Calculated properties

Task: estimate the r²SCAN+rVV10 result for Cd1 K2 O3 [Cc].
Answer: ΔE$_f$ -1.2 eV atom⁻¹

Q: What does r²SCAN+U give for manganese(II) oxide (MnO) [I-4m2]?
A: The compression modulus is 117 GPa.
When MnO (rocksalt (B1), Fm-3m) is measured, the bulk modulus is 144 GPa (Murnaghan fit, K' = 3.3, static compression).

Task: estimate the r²SCAN+rVV10 result for manganese disulfide (MnS$_2$) [Fd-3m].
Answer: compression modulus 54 GPa
Experimentally, MnS2 (hauerite, Pa-3) has a bulk modulus of 76 GPa (static compression).

Task: estimate the r2SCAN result for the (0001) surface of Na2In3Bi3 [P3m1].
Answer: specific surface energy 0.3 J m-2

Task: estimate the HSE06 result for Na2Se2O7 [Pnma].
Answer: cell volume per atom 17 A^3/atom

Q: What does HSE06+D3 give for (C2N2)(Cl2) [R-3m]?
A: The cell volume per atom is 20 A^3/atom.
Experimentally, (C2N2)(Cl2) (Pmmn) has a volume of 21.63 Å³/atom (diffraction).

Q: What does r²SCAN+U give for VO(OH) [Pc] (remark: not an altermagnet)?
A: The maximum spin polarization of the current over all directions is 0.00 %, the maximum altermagnetic splitting ΔE$_{max}$ is 0.00 eV and the average altermagnetic spin splitting is 0.000 eV.

Q: What does HSE06 give for O6 Re1 Si2 [P-31m]?
A: The calculated direct gap E$_g$^dir is 2.99 eV.

Task: estimate the r²SCAN+rVV10 result for Ga2 O5 Sn2 [C2].
Answer: cell volume per atom 15 A^3/atom

Task: estimate the r2SCAN result for Al2 As1 Au5 Sr1 [Pmma].
Answer: cell volume per atom 20 A^3/atom

Q: What does r2SCAN give for Co6 Pt1 Rh1(112) [P4/mmm]?
A: The work function φ is 5.0 eV.

Task: estimate the r2SCAN result for Cu13 Ni3 [Amm2].
Answer: calculated bandgap energy 0.0 eV

Task: estimate the r²SCAN+U result for Ti2O3 [Pbcn].
Answer: ΔE$_f$ -3.1 eV atom⁻¹
As measured, Ti2O3 (R-3c) has a formation enthalpy of -1521 kJ/mol, or -3.153 eV/atom (298 K, Kubaschewski thermochemical tables).

Task: estimate the r2SCAN result for KSrGeNbO6 [F-43m].
Answer: calculated density 5.47 g cm⁻³, energy relative to competing phases 40 meV per atom and atomization energy per atom 5.61 eV atom⁻¹

Task: estimate the r2SCAN result for Mn7 N9 W2 [C2] (remark: the magnetic order is undecided).
Answer: largest atomic magnetic moment 3.69 μ_B, net magnetization 0.00 T, spin polarization ratio at the Fermi energy (absolute value) 0.00 % and lowest energy among non-FM spin configurations, referenced to FM -368 meV per magnetic atom

Q: What does AFQMC on cohesion (against r²SCAN+rVV10) give for S4 Sn3 [C2/m]?
A: The change in cohesive energy on going from DFT to auxiliary-field QMC is -0.04 eV atom⁻¹.